Calculated properties

At the Stillinger-Weber (force field) level, sphalerite (ZnS) (+0.75% shear strain between [001] and [110]) (remark: without LO-TO splitting) shows a top optical phonon of 474 cm⁻¹. In the lab, unstrained ZnS (F-43m) shows a highest zone-centre phonon of 277 cm⁻¹ (Raman scattering at room temperature).
At the PBEsol level, Mg4SnSiO8 (F-43m) (remark: without LO-TO splitting) shows a top optical phonon of 778 cm⁻¹.
According to PBEsol, wurtzite GaN (P63mc) (remark: without LO-TO splitting) has a top optical phonon of 680 cm⁻¹. When GaN (P63mc) is measured, the highest zone-centre phonon is 692 cm⁻¹ (300 K, inelastic x-ray scattering).
At the PET-OMAD-S+D3(BJ) (machine-learned potential) level, theta-Al2O3 (+1% biaxial strain in the (001) plane) (remark: without LO-TO splitting) shows a top optical phonon of 822 cm⁻¹. When unstrained Al2O3 (corundum, R-3c) is measured, the highest zone-centre phonon is 751 cm⁻¹ (ceramic, Raman backscattering).
At the EAM (force field) level, Co2Cu (I4/mmm) (remark: without LO-TO splitting) shows a top optical phonon of 282 cm⁻¹.
According to PET-MAD-S 1.6 (machine-learned potential), wurtzite CdS (remark: without LO-TO splitting) has a top optical phonon of 301 cm⁻¹. When CdS (F-43m) is measured, the highest zone-centre phonon is 246 cm⁻¹ (film, 4.1 nm, 100 K, in situ resonant Raman).
According to PET-OMat-S (machine-learned potential), hcp Y (P63/mmc) (remark: without LO-TO splitting) has a top optical phonon of 141 cm⁻¹.
At the PBEsol level, Mg3CTe (Pm-3m) (remark: without LO-TO splitting) shows a top optical phonon of 518 cm⁻¹.
At the PBE level, LiAl5S8 (F-43m) (remark: without LO-TO splitting) shows a top optical phonon of 459 cm⁻¹.
At the PBEsol level, LuIn2Ga (P4/mmm) (remark: without LO-TO splitting) shows a top optical phonon of 155 cm⁻¹.
At the SevenNet-0 (machine-learned potential) level, D03 Fe3Si (remark: without LO-TO splitting) shows a top optical phonon of 338 cm⁻¹.
According to PET-OMat-S (machine-learned potential), Pd2GeSi (Cm) (remark: without LO-TO splitting) has a top optical phonon of 340 cm⁻¹.